{"compound": "rocksalt HfN", "method": "LDA", "bulk modulus B0 [GPa]": 306, "experimental value": "bulk modulus 260 GPa"}
{"compound": "wurtzite AlSb", "space_group": "P6₃mc, no. 186", "system": "ε_biax = +1% in the (112̄0) plane", "method": "HSE06", "computed minimum direct band gap [eV]": 1.456, "experimental value": "unstrained AlSb (zincblende, F-43m): smallest direct gap 2.22 eV (298 K, electroreflectance)"}
{"compound": "hexagonal ordered Si₀.₅Ge₀.₅", "space_group": "P6̄m2, no. 187", "method": "LDA", "VRH shear modulus G [GPa]": 56.94, "modulus of elasticity (Hill average) [GPa]": 139.5, "second-order elastic constant C11 [GPa]": 171.4, "second-order elastic constant C12 [GPa]": 48.46, "second-order elastic constant C13 [GPa]": 31.76}
{"compound": "B2 AlNi", "method": "r²SCAN", "ΔHf [eV atom⁻¹]": -0.68, "experimental value": "formation enthalpy -28.3 kcal/mol, or -0.614 eV/atom (CsCl type, 298 K)"}
{"compound": "hexagonal Al₉CdFeMo", "space_group": "P6̄m2, no. 187", "method": "PET-OMat-S (machine-learned potential)", "VRH shear modulus G [GPa]": 17.05, "modulus of elasticity (Hill average) [GPa]": 46.58, "second-order elastic constant C11 [GPa]": 135.2, "second-order elastic constant C12 [GPa]": 80.93, "second-order elastic constant C13 [GPa]": 55.74, "second-order elastic constant C33 [GPa]": 42.81}
{"compound": "tetragonal ordered Sn₀.₂₅Si₀.₂₅Ge₀.₅", "space_group": "P4̄m2, no. 115", "system": "uniaxially strained by -3% along [100]", "method": "LDA", "strain energy [meV per atom]": 7.681, "uniaxial stress (tension positive) [GPa]": -3.206}
{"compound": "monoclinic Al₂GaInO₆", "space_group": "Cm, no. 8", "system": "ε_biax = +3% in the (010) plane", "method": "LDA", "remark": "doubtful", "direction-averaged hole mass mh (harmonic mean) [mₑ]": 2.857}
{"compound": "cubic In₃HfN₄", "space_group": "Pm3̄m, no. 221", "system": "lattice parameters set to HfSc₃N₄ values", "method": "PBEsol", "remark": "without LO-TO splitting", "highest phonon wavenumber at q = 0 (without LO–TO splitting) [cm⁻¹]": 578}
{"compound": "D022 Ga₃Ta", "method": "PBE", "lowest optical phonon frequency at Γ (imaginary shown as negative) [cm⁻¹]": 99.29}
{"compound": "In4NP3", "space_group": "R3m", "system": "-3% uniaxial strain along [1-100], other dimensions held", "method": "GFN1-xTB (tight binding)", "strain energy [meV per atom]": 7.306, "uniaxial stress (tension positive) [GPa]": -3.193}
{"compound": "tetragonal Zr₂TaP₃", "space_group": "I4/mmm, no. 139", "method": "revTPSS", "N(E) within ~0.2 eV of EF [states/eV per atom]": 0.503}
{"compound": "trigonal GaInPAs", "space_group": "P3m1, no. 156", "system": "uniaxially strained by -3% along [0001]", "method": "PBE+D3(BJ)", "strain energy [meV per atom]": 9.142, "uniaxial stress (tension positive) [GPa]": -3.916}
{"compound": "PtRh4Al5", "space_group": "P4/m", "method": "PET-OMat-S (machine-learned potential)", "VRH shear modulus G [GPa]": 78.08, "modulus of elasticity (Hill average) [GPa]": 205.7, "second-order elastic constant C11 [GPa]": 295.7, "second-order elastic constant C12 [GPa]": 104.8, "second-order elastic constant C13 [GPa]": 164.7, "second-order elastic constant C33 [GPa]": 225.9}
{"compound": "MnCoPt", "space_group": "I4mm", "system": "+1% biaxial strain in the (100) plane", "method": "SevenNet-0 (machine-learned potential)", "strain energy [meV per atom]": -0.247, "average in-plane normal stress (+ tensile, − compressive) [GPa]": -0.126}
{"compound": "ZrMoS8", "space_group": "P422", "method": "PBE", "V/N [Å^3/atom]": 19.3}
{"compound": "tetragonal ZnGeSn₂N₄", "space_group": "I4̄, no. 82", "system": "ε_biax = -0.8% in the (001) plane", "method": "PBEsol", "lattice constant a [Å]": 4.918, "lattice parameter c [Å]": 9.226, "mass density [g/cm3]": 6.422, "avg. NN distance rNN [Å]": 1.991, "shortest center-to-vertex distance in the Sn coordination polyhedron [Å]": 2.109, "maximum distance from Sn to its first-shell neighbors [Å]": 2.308}